First-principles data

Formula & Space group & Case & expt. & Method & Remark & Result \\
\hline
AgInV2O6 & P4/mmm & - & - & GGA-PBE & - & density of electronic states g(E) within roughly 0.2 eV on either side of the Fermi level 0.363 states/eV per atom; DOS spin polarization near EF 0.30 % \\
TiVGeSi3 & C2 & - & - & RPBE & - & density of electronic states g(E) within roughly 0.2 eV on either side of the Fermi level 0.344 states/eV per atom \\
tetragonal intermetallic CoAl₄ & I4/m & - & - & WC & - & density of electronic states g(E) within roughly 0.2 eV on either side of the Fermi level 0.465 states/eV per atom \\
VFe2Co & P4/mmm & - & - & GGA-PBE & doubtful & density of electronic states g(E) within roughly 0.2 eV on either side of the Fermi level 0.995 states/eV per atom; Fermi velocity averaged over the Fermi surface 2.249 10⁵ m/s; DOS spin polarization near EF -61.35 %; maximum spin magnetic moment on a single atom 1.850 Bohr magnetons \\
Heusler MnCo2Si & Fm-3m & - & ordered moment 3.6 μB (L21, for Mn) & GGA-PBE & - & density of electronic states g(E) within roughly 0.2 eV on either side of the Fermi level 0.316 states/eV per atom; Fermi velocity averaged over the Fermi surface 5.000 10⁵ m/s; DOS spin polarization near EF 99.86 %; maximum spin magnetic moment on a single atom 2.906 Bohr magnetons \\
Ta2HfC3 & Immm & - & - & LDA & - & density of electronic states g(E) within roughly 0.2 eV on either side of the Fermi level 0.282 states/eV per atom \\
B2 CoFe & - & - & ordered moment 2.8 μB (for Fe, ordered alloy, approximate, neutron diffraction and magnetization) & r²SCAN+rVV10 & - & density of electronic states g(E) within roughly 0.2 eV on either side of the Fermi level 0.348 states/eV per atom; Fermi velocity averaged over the Fermi surface 6.588 10⁵ m/s; DOS spin polarization near EF -25.36 %; maximum spin magnetic moment on a single atom 3.018 Bohr magnetons \\
monoclinic ZrSnTe₄ (zirconium tin telluride) & P2/m & - & - & PBE+D3(BJ) & - & density of electronic states g(E) within roughly 0.2 eV on either side of the Fermi level 0.468 states/eV per atom \\
rhombohedral CdSnPAs & R3m & ε_[0001] = -1.6%, uniaxial & - & GGA-PBEsol & - & density of electronic states g(E) within roughly 0.2 eV on either side of the Fermi level 0.228 states/eV per atom; Fermi velocity averaged over the Fermi surface 3.703 10⁵ m/s; strain energy per atom 1.639 meV per atom; σ (uniaxial, tension positive) -1.167 GPa \\
monoclinic Ni₄GeSi₃ & Pm & ε_[100] = +1%, uniaxial & - & GGA-PBE & - & density of electronic states g(E) within roughly 0.2 eV on either side of the Fermi level 0.306 states/eV per atom; strain energy per atom 0.692 meV per atom; σ (uniaxial, tension positive) 1.873 GPa \\
tetragonal Cs₂AuO₄ (cesium gold oxide) & I4/mmm & using the Cs₂AuF₄ cell parameters & - & GGA-PBEsol & - & density of electronic states g(E) within roughly 0.2 eV on either side of the Fermi level 2.248 states/eV per atom \\
orthorhombic MoNb₂N₃ (molybdenum niobium nitride) & Immm & - & - & WC & - & density of electronic states g(E) within roughly 0.2 eV on either side of the Fermi level 0.578 states/eV per atom \\
cubic Co & Fd3̄m & - & Co (P63/mmc): shear modulus 76.8 GPa (single crystal, Voigt-Reuss average of measured single-crystal constants); Co (phase not stated): ordered moment 1.71 μB (for Co, net of 3d and 4s parts, neutron diffraction); Co (α): Young's modulus 210 GPa (298 K) & r²SCAN & - & density of electronic states g(E) within roughly 0.2 eV on either side of the Fermi level 0.797 states/eV per atom; DOS spin polarization near EF -70.70 %; GH 89.48 GPa; Hill Young's modulus EH 233.6 GPa; maximum spin magnetic moment on a single atom 1.959 Bohr magnetons; ΔE vs. HCP 158.4 meV per atom \\
tetragonal intermetallic CoPd₂Ni & P4/mmm & - & - & RPBE & - & density of electronic states g(E) within roughly 0.2 eV on either side of the Fermi level 1.583 states/eV per atom; DOS spin polarization near EF -83.37 %; maximum spin magnetic moment on a single atom 2.027 Bohr magnetons \\
TiV2NbSi4 & Pmm2 & - & - & GGA-PBEsol & - & density of electronic states g(E) within roughly 0.2 eV on either side of the Fermi level 0.574 states/eV per atom \\
monoclinic MnCoB₂ (manganese cobalt boride) & P2₁/m & - & - & GGA-PBEsol & not the ground state; doubtful & density of electronic states g(E) within roughly 0.2 eV on either side of the Fermi level 1.004 states/eV per atom; maximum spin magnetic moment on a single atom 0.906 Bohr magnetons; DOS spin polarization near EF -31.17 % \\
orthorhombic PtNiSi₂ (platinum nickel silicide) & Pmn2₁ & (100) biaxial strain, ε = -1.6% & - & AM05 & - & density of electronic states g(E) within roughly 0.2 eV on either side of the Fermi level 0.267 states/eV per atom \\
BaNiOSe & Cmcm & +0.5% uniaxial strain along [100] & - & GGA-PBE & - & density of electronic states g(E) within roughly 0.2 eV on either side of the Fermi level 0.690 states/eV per atom; strain energy per atom 0.042 meV per atom; σ (uniaxial, tension positive) 0.367 GPa \\
IrCuAl & Fmmm & - & - & WC & - & density of electronic states g(E) within roughly 0.2 eV on either side of the Fermi level 0.431 states/eV per atom \\
B27 TiSi & - & P = 7.5 GPa & - & LDA & - & density of electronic states g(E) within roughly 0.2 eV on either side of the Fermi level 0.275 states/eV per atom \\
orthorhombic TiNbGe₂ (titanium niobium germanide) & Cmmm & (001) biaxial strain, ε = -1.5% & - & r²SCAN & - & density of electronic states g(E) within roughly 0.2 eV on either side of the Fermi level 0.469 states/eV per atom; Fermi velocity averaged over the Fermi surface 4.475 10⁵ m/s; strain energy per atom 4.347 meV per atom; avg. in-plane stress (+ = tension) -2.826 GPa \\
ZrMoSe₄ (zirconium molybdenum selenide) & - & 2D sheet, +1% in-plane uniaxial strain perpendicular to the shortest lattice vector & - & GGA-PBEsol & doubtful: the cell may not be fully relaxed & density of electronic states g(E) within roughly 0.2 eV on either side of the Fermi level 0.570 states/eV per atom; strain energy per atom 0.770 meV per atom; uniaxial stress (tension positive) 0.712 N/m \\
BaPbP & P-6m2 & on the lattice of SrPbP & - & AM05 & - & density of electronic states g(E) within roughly 0.2 eV on either side of the Fermi level 0.402 states/eV per atom; Fermi velocity averaged over the Fermi surface 5.969 10⁵ m/s \\
Au2Cu2In3Sn & Pmm2 & +0.5% biaxial strain in the (001) plane & - & optB88-vdW & - & density of electronic states g(E) within roughly 0.2 eV on either side of the Fermi level 0.336 states/eV per atom \\
monoclinic intermetallic Hf₄PtZn & C2/m & - & - & GGA-PBEsol & - & density of electronic states g(E) within roughly 0.2 eV on either side of the Fermi level 0.631 states/eV per atom \\
Ni2InGe & Fm-3m & - & - & GGA-PBE & - & density of electronic states g(E) within roughly 0.2 eV on either side of the Fermi level 0.415 states/eV per atom; Fermi velocity averaged over the Fermi surface 5.811 10⁵ m/s \\
monoclinic Pt₃PdSi₄ (platinum palladium silicide) & Pm & using the Pt₃NiSi₄ cell parameters & - & GGA-PBE & - & density of electronic states g(E) within roughly 0.2 eV on either side of the Fermi level 0.219 states/eV per atom \\
trigonal SnWSe₄ (tin tungsten selenide) & P3m1 & P = 4 GPa & - & GGA-PBE & - & density of electronic states g(E) within roughly 0.2 eV on either side of the Fermi level 0.255 states/eV per atom \\
hexagonal intermetallic FePt₂Ni & P6̄m2 & - & - & r²SCAN & - & density of electronic states g(E) within roughly 0.2 eV on either side of the Fermi level 0.712 states/eV per atom; Fermi velocity averaged over the Fermi surface 4.593 10⁵ m/s; DOS spin polarization near EF -53.53 %; maximum spin magnetic moment on a single atom 3.104 Bohr magnetons \\
Ba2SnPbO6 & P4/mmm & at 8 GPa & - & GGA-PBEsol & - & density of electronic states g(E) within roughly 0.2 eV on either side of the Fermi level 0.017 states/eV per atom \\
orthorhombic intermetallic Ta₂W & Fmmm & ε_[100] = +0.75%, uniaxial & - & LDA & - & density of electronic states g(E) within roughly 0.2 eV on either side of the Fermi level 0.866 states/eV per atom; Fermi velocity averaged over the Fermi surface 5.998 10⁵ m/s; strain energy per atom 0.720 meV per atom; σ (uniaxial, tension positive) 1.887 GPa \\
hexagonal CdSiTe₂ & P6̄m2 & - & - & GGA-PBEsol & doubtful & density of electronic states g(E) within roughly 0.2 eV on either side of the Fermi level 0.217 states/eV per atom \\